Calculated properties

## Al₈C₄OS₃ in R3m, +1.5% equibiaxial strain in (0001)
PBEsol results
lattice constant a: 6.863 Å
lattice constant c: 17.90 Å
density: 2.567 g/cm³
mean distance to the nearest neighbour: 2.005 Å
shortest distance from Al to its first shell of neighbours: 1.890 Å
longest distance from Al to its first shell of neighbours: 2.022 Å

## MnNi in Amm2, under 5 GPa pressure
PBEsol results
volume: 10.5 Å³/atom
experiment: MnNi (P4/mmm) at ambient pressure: volume = 11.89 Å³/atom (diffraction)

## SnSi9 in I-4m2
vdW-DF-cx results
remark: doubtful: the gap is so narrow that the bands may be inverted
mean electron effective mass: 0.30 m_e

## Mn₂P₂S₃Te₃, 2D form, +1% in-plane biaxial strain
PW91 results
remark: doubtful
work function: 4.79 eV

## GeSSeSn in P4/mmm
PBE results
density: 5.200 g/cm³
mean distance to the nearest neighbour: 2.867 Å
lattice constant a: 4.103 Å
lattice constant c: 5.734 Å
mean distance from the Ge site to its 6 nearest neighbours: 2.890 Å

## NiAuSn8 in C222, -2.25% uniaxial strain along [010]
PBEsol results
density of states within about 0.2 eV of the Fermi level: 0.378 states/eV per atom
uniaxial stress, positive in tension: -2.091 GPa

## GeNi₂Si in Pmn2₁
PET-OMat-S (machine-learned potential) results
volume: 12.9 Å³/atom

## Fe₂Ni₃Pt₃ in C2/m, -1% equibiaxial strain in (001)
MACE-MPA-0 (machine-learned potential) results
energy relative to the unstrained cell: 2.916 meV/atom
mean in-plane stress, positive in tension: -3.555 GPa